Calculations on Zn₄CuIr₃ (Cmcm) with DFT-PBEsol yield a mean density of states in a window of roughly ±0.4 eV centred on EF of 0.442 states/eV per atom.
With DFT (r2SCAN), we obtain for Mg7FeO8 (P4/mmm) a mean density of states in a window of roughly ±0.4 eV centred on EF of 0.141 states/eV per atom, a spin polarisation near the Fermi level of -99.91 % and a maximum local spin moment of 3.627 Bohr magnetons.
Calculations on NiPt₂Ti (I4/mmm) with DFT (r2SCAN) yield a mean density of states in a window of roughly ±0.4 eV centred on EF of 0.784 states/eV per atom.
Calculations on In₅Au₃Ni₃Pd (P3m1) with DFT-PBEsol yield a mean density of states in a window of roughly ±0.4 eV centred on EF of 0.493 states/eV per atom.
With DFT (r2SCAN), we obtain for La₃GdO (P4/mmm) a mean density of states in a window of roughly ±0.4 eV centred on EF of 0.884 states/eV per atom, a polycrystalline shear modulus in the Voigt-Reuss-Hill approximation of 27.02 GPa, an E_Hill of 68.18 GPa, an elastic modulus C11 of 68.40 GPa, an elastic modulus C12 of 36.57 GPa and an elastic modulus C13 of 35.81 GPa.
With DFT (r2SCAN), we obtain for Ag₂MgTeSe₄ (Cmmm) a mean density of states in a window of roughly ±0.4 eV centred on EF of 0.505 states/eV per atom and an energy difference ΔE with respect to the Imma arrangement having 46% dissimilar-atom pairs of 126.7 meV/atom.
With DFT (LDA), we obtain for ZrB₁₂ (Fm3̄m) ((111) in-plane biaxial strain of +1.2%) a mean density of states in a window of roughly ±0.4 eV centred on EF of 0.104 states/eV per atom.
With rev-vdW-DF2, we obtain for ordered Zr₀.₂₅Ti₀.₇₅Se₃ (Cm) (+0.5% uniaxial deformation along [100]) a mean density of states in a window of roughly ±0.4 eV centred on EF of 0.235 states/eV per atom, an E(ε) − E(0) of 0.155 meV/atom and a stress along the uniaxial loading direction (positive for tension) of 0.506 GPa.
With DFT (r2SCAN), we obtain for Te₃MoO₁₂ (Pmmm) a mean density of states in a window of roughly ±0.4 eV centred on EF of 0.212 states/eV per atom.
Calculations on SnTe2 (Pa-3) (started as Pbca) with r2SCAN+rVV10 (remark: doubtful) yield a mean density of states in a window of roughly ±0.4 eV centred on EF of 0.543 states/eV per atom.
Calculations on HfMn3Ga8 (P3m1) (at 6 GPa) with DFT-PBEsol yield a mean density of states in a window of roughly ±0.4 eV centred on EF of 0.443 states/eV per atom, a spin polarisation near the Fermi level of 7.61 % and a maximum local spin moment of 3.080 Bohr magnetons.
With DFT-PBEsol, we obtain for Pb₄Au₄Sr₃Ba (C2/m) a mean density of states in a window of roughly ±0.4 eV centred on EF of 0.474 states/eV per atom.
With DFT (r2SCAN), we obtain for MoY₃S₆ (R3̄) (remark: not the ground state; doubtful: a missing or small moment may come from starting with too little spin, or none) a mean density of states in a window of roughly ±0.4 eV centred on EF of 0.618 states/eV per atom and a maximum local spin moment of 0.000 Bohr magnetons.
With hybrid DFT (HSE06), we obtain for Ga₈N₄P₂SbAs (Cm) a mean density of states in a window of roughly ±0.4 eV centred on EF of 0.076 states/eV per atom.
With vdW-DF2, we obtain for SnAl₂GaRhSc₃Ge (Ima2) a mean density of states in a window of roughly ±0.4 eV centred on EF of 0.382 states/eV per atom.
With mBEEF, we obtain for Ba3Bi2S7 (I4/mmm) a mean density of states in a window of roughly ±0.4 eV centred on EF of 0.379 states/eV per atom.
Calculations on Mg₃AuRh₄ (I4₁/amd) (under 10 GPa) with DFT-PBEsol yield a mean density of states in a window of roughly ±0.4 eV centred on EF of 0.786 states/eV per atom.
With DFT-PBEsol, we obtain for Co₆Nb₇ μ phase (+1% uniaxial deformation along [11̄00]) a mean density of states in a window of roughly ±0.4 eV centred on EF of 1.072 states/eV per atom, an E(ε) − E(0) of 1.113 meV/atom and a stress along the uniaxial loading direction (positive for tension) of 3.057 GPa.
Calculations on ordered PtGe₀.₅Sn₀.₅ (Pmmn) with r2SCAN+SOC yield a mean density of states in a window of roughly ±0.4 eV centred on EF of 0.377 states/eV per atom.
Calculations on Mn2Ni2PdCu (P4/mmm) with DFT (r2SCAN) yield a mean density of states in a window of roughly ±0.4 eV centred on EF of 0.406 states/eV per atom, a spin polarisation near the Fermi level of -25.06 %, a maximum local spin moment of 3.918 Bohr magnetons and an energy difference ΔE with respect to the I4/mmm arrangement having 67% dissimilar-atom pairs of -7.341 meV/atom.
With hybrid DFT (HSE06), we obtain for Pb₃ZnLa₅ (P6₃/mcm) a mean density of states in a window of roughly ±0.4 eV centred on EF of 0.842 states/eV per atom.
With vdW-DF, we obtain for MnFe2Pd2Ni7 (Pmm2) (+3% biaxial strain in the (001) plane, other dimensions held) a mean density of states in a window of roughly ±0.4 eV centred on EF of 0.835 states/eV per atom, a spin polarisation near the Fermi level of -51.27 % and a maximum local spin moment of 3.578 Bohr magnetons.
Calculations on Ti₂FeS₄ (Fd3̄m) with DFT-PBEsol yield a mean density of states in a window of roughly ±0.4 eV centred on EF of 0.883 states/eV per atom and a maximum local spin moment of 2.446 Bohr magnetons.
Calculations on Ti₈N (P4₂/mnm) with hybrid DFT (HSE06) yield a mean density of states in a window of roughly ±0.4 eV centred on EF of 0.868 states/eV per atom.
Calculations on CoSr₂O₃Cl (P4/nmm) (ferromagnetically ordered) with r2SCAN+rVV10 (remark: doubtful: the run may have ended in a false, metastable or unconverged electronic or spin state) yield a mean density of states in a window of roughly ±0.4 eV centred on EF of 0.444 states/eV per atom, a spin polarisation near the Fermi level of -70.40 % and a maximum local spin moment of 2.515 Bohr magnetons. When CoSr2O3Cl (P4/nmm) is measured, the ordered moment is 2.82 μB (for Co, 3 K, neutron powder diffraction).
With OFR2, we obtain for cubic spinel MgMn2O4 (Fd-3m) a mean density of states in a window of roughly ±0.4 eV centred on EF of 0.556 states/eV per atom, a spin polarisation near the Fermi level of 91.72 % and a maximum local spin moment of 3.726 Bohr magnetons.
With DFT (LDA), we obtain for NpSi₂ (C2/c) (+4.5% (001) biaxial strain, out-of-plane dimension fixed) a mean density of states in a window of roughly ±0.4 eV centred on EF of 2.113 states/eV per atom.
With DFT-PBEsol, we obtain for Sr2HfH8 (C2/m) a mean density of states in a window of roughly ±0.4 eV centred on EF of 0.141 states/eV per atom.
With DFT (r2SCAN), we obtain for MoW₂Si₅C₈ (R3m) a mean density of states in a window of roughly ±0.4 eV centred on EF of 0.314 states/eV per atom.
With DFT (r2SCAN), we obtain for D024 Pt₃Ti ((101̄0) in-plane biaxial strain of +0.5%) a mean density of states in a window of roughly ±0.4 eV centred on EF of 0.505 states/eV per atom, an E(ε) − E(0) of 1.032 meV/atom and a direction-averaged in-plane stress σip (positive for tension) of 2.217 GPa.
With HSE06+D3(BJ), we obtain for Al₂P₄N₃As₃ (Amm2) (remark: doubtful) a mean density of states in a window of roughly ±0.4 eV centred on EF of 0.180 states/eV per atom.
Calculations on PtMo₂VTe₈ (P2/m) with rev-vdW-DF2+SOC yield a mean density of states in a window of roughly ±0.4 eV centred on EF of 0.663 states/eV per atom, a maximum local spin moment of 1.540 Bohr magnetons and a largest absolute orbital contribution to an atom's magnetic moment of 0.039 Bohr magnetons.